Simulation summary

With r²SCAN-L, we obtain for SiS2 (P42/nmc) a computed electronic band gap of 1.84 eV.

Calculations on ZrAgIn (F-43m) with DFT-PBEsol yield a frequency of the lowest Γ-point optical mode (negative values denote imaginary frequencies) of 155.2 cm-1.

With DFT-PBEsol, we obtain for WC-type molybdenum monophosphide (applied [11-20]–[1-100] shear of +1.5%) a density of electronic states g(E) within roughly 0.2 eV on either side of the Fermi level of 0.388 states/eV per atom, a Fermi-surface average of vF of 6.238 10⁵ m/s, an unscreened plasma energy averaged over polarisation directions of 5.559 eV, a bulk resistivity × MFP, directional mean of 10.95 10⁻¹⁶ Ω m², a strain energy per atom of 1.167 meV atom⁻¹ and a shear stress τ of 1.741 GPa.

With PET-MAD-S 1.6 (machine-learned potential), we obtain for NbTa2W3 (P4/mmm) an E_form of -0.06 eV atom⁻¹.

With hybrid DFT (HSE06), we obtain for SrPb3O4 (I4mm) (remark: doubtful: it includes the strain energy of another functional's geometry) an E_form of -1.43 eV atom⁻¹.

With DFT (r2SCAN), we obtain for MoGe (P4/nmm) (remark: without LO-TO splitting) a highest optical phonon frequency at Γ of 250 cm-1.

With DFT-PBEsol, we obtain for NdInOSe2 (P4/nmm) (at p = 1.5 GPa) an average volume per atom of 20.6 Å3/atom.

Calculations on TiIrAg2 (P4/mmm) with DFT (LDA) yield an average volume per atom of 15.1 Å3/atom.

Calculations on MoTaW4 (Cmmm) with DFT-PBEsol (remark: without LO-TO splitting) yield a highest optical phonon frequency at Γ of 243 cm-1.

With DFT-PBEsol, we obtain for HgBe3S2Se2 (Cmm2) a K0 of 78 GPa.

With r²SCAN+SOC, we obtain for LaAu2Zn3 (P6/mmm) a density of electronic states g(E) within roughly 0.2 eV on either side of the Fermi level of 0.540 states/eV per atom.

Calculations on RuPt (P4/nmm) with hybrid DFT (HSE06) yield an average volume per atom of 14.2 Å3/atom.

Calculations on B1 aluminium nitride (-3.6% (001) biaxial strain, out-of-plane dimension fixed) with HISS yield a computed electronic band gap of 6.85 eV. When unstrained AlN (phase not stated) is measured, the band gap is 6.2 eV (298 K, second group's measurement, ±0.1 eV, optical absorption).

Calculations on ThOsH6 (R-3m) with PBEsol0 yield a frequency of the lowest Γ-point optical mode (negative values denote imaginary frequencies) of 66.72 cm-1.

With DFT (r2SCAN), we obtain for rubidium tellurate (I4/mmm) an E_form of -1.49 eV atom⁻¹.

With rev-vdW-DF2, we obtain for Ca2Ir2Ag (Immm) a density of electronic states g(E) within roughly 0.4 eV on either side of the Fermi level of 0.569 states/eV per atom.

With OFR2, we obtain for ScRhPt2 (P4/mmm) (+2% strain applied along the [100] axis) a density of electronic states g(E) within roughly 0.2 eV on either side of the Fermi level of 0.841 states/eV per atom, a Fermi-surface average of vF of 4.211 10⁵ m/s, a strain energy per atom of 3.986 meV atom⁻¹ and a uniaxial stress (tension positive) of 4.323 GPa.

With MACE-MPA-0 (machine-learned potential), we obtain for Sc4NbV3Si4 (I-42m) (remark: doubtful: the cell and its end members may not have kept one structure) a ΔE_mix vs. P4/nmm ScNbSi and P4/nmm ScVSi of -6.400 meV atom⁻¹.

With DFT-PBEsol, we obtain for Cs2GeClBr5 (I4mm) a frequency of the lowest Γ-point optical mode (negative values denote imaginary frequencies) of 36.31 cm-1.

With rVV10, we obtain for Sn2TaSe4Te2 (C2/m) ((001) in-plane biaxial strain of +0.5%) a frequency of the lowest Γ-point optical mode (negative values denote imaginary frequencies) of -74.50 cm-1.

Calculations on CaNiF6 (R-3) with DFT-PBEsol yield a frequency of the lowest Γ-point optical mode (negative values denote imaginary frequencies) of 108.0 cm-1, an orientationally averaged electronic relative permittivity εr,∞ of 2.943, an orientationally averaged refractive index in the long-wavelength limit of 1.716 and an optical anisotropy Δn (ne − no) of 0.052.

With DFT-PBEsol, we obtain for germanium (P43212) ((001) in-plane biaxial strain of +1.5%) an average volume per atom of 20.9 Å3/atom. Experiment gives unstrained Ge (P43212) a volume of 20.45 Å³/atom (diffraction).

Calculations on germanium monoselenide (Cmcm) with DFT (LDA) (remark: without LO-TO splitting) yield a highest optical phonon frequency at Γ of 308 cm-1. As measured, GeSe (gamma, hexagonal layered, P63mc) has a highest zone-centre phonon of 269 cm⁻¹ (Raman spectroscopy).

Calculations on Cd2Pb2SSe3 (P3m1) with DFT-PBEsol yield a harmonic mean of the directional hole effective masses of 0.647 m₀.